DFT results

* tetragonal CS2 [P4_2/mnm, #136]: optB86b-vdW V/N 26.0 Å³/atom
* tetragonal CH4N2Se [P-42_1m, #113], +3% biaxial strain in the (001) plane: MACE-MPA-0+D3(BJ) (machine-learned potential) elastic strain energy 1.518 meV per atom, ⟨σ∥⟩ (tension positive) 0.482 GPa
* tetragonal Fe2NiW [P4/mmm, #123]: HSE06 (remark: doubtful) electronic DOS in a window of about ±0.2 eV centered on the Fermi energy 0.438 states/eV per atom, degree of spin polarisation around EF 2.40 %, largest atomic spin magnetic moment 2.102 μB
* tetragonal AgPdTi8Zn2 [I4/mmm, #139], -1% uniaxial strain along [001]: r²SCAN V/N 16.3 Å³/atom
* monoclinic Mn3Pd7 [C2/m, #12], spins ferromagnetic: BEEF-vdW (remark: doubtful: it includes the strain energy of another functional's geometry) E_form -0.23 eV/atom
* tetragonal AsO8Sc2V [I-4, #82], +2% uniaxial strain along [001]: r²SCAN elastic strain energy 2.115 meV per atom, uniaxial stress σ (positive in tension) 3.495 GPa
* orthorhombic Co2Mn3PtRu2 [Fmm2, #42]: PBEsol+DMFT (remark: not the ground state) calculated bandgap energy 0.00 eV
* monoclinic C4HN5 [P2_1/c, #14], +2.4% biaxial strain in the (010) plane: rVV10 V/N 12.5 Å³/atom; vs observed: unstrained C4HN5 (P21/c): volume = 12.72 Å³/atom (200 K, diffraction)
* cubic As4IrRh3Ti4 [P-43m, #215], on the lattice of Hf4IrRh3As4: vdW-DF-cx hole conductivity effective mass (directional harmonic mean) 0.468 m_0
* tetragonal AsInMgSn [P4mm, #99]: WC electronic DOS in a window of about ±0.2 eV centered on the Fermi energy 0.452 states/eV per atom
* orthorhombic Cu7Pd2Sn3 [Imm2, #44], on the lattice of Ni2Cu7Sn3: LDA electronic DOS in a window of about ±0.4 eV centered on the Fermi energy 0.299 states/eV per atom
* GeTe2 [P21/c], on the lattice of SiTe2: r²SCAN+D3(BJ) mean nearest-neighbor separation 2.591 Å, mean Ge-site bond distance (CN = 4) 2.598 Å
* NiGe [I4/mmm]: SCAN (remark: doubtful: it includes the strain energy of another functional's geometry) E_form -0.20 eV/atom
* tetragonal BLiSe2 [I-42d, #122]: PBEsol+D3(BJ) V/N 16.8 Å³/atom
* cubic Li3O12RbTa4 [Im-3, #204]: GGA-PBEsol Hill-averaged Poisson ratio 0.169, longitudinal wave velocity of the polycrystalline aggregate 6.125 km s⁻¹, speed of sound (shear waves, polycrystal) 3.867 km s⁻¹, θD from the mean sound velocity 566.3 K
* rhombohedral BaBiLaO6Zr [R3, #146]: r²SCANh calculated minimum vertical band gap 4.896 eV, median optical excitation energy 8.586 eV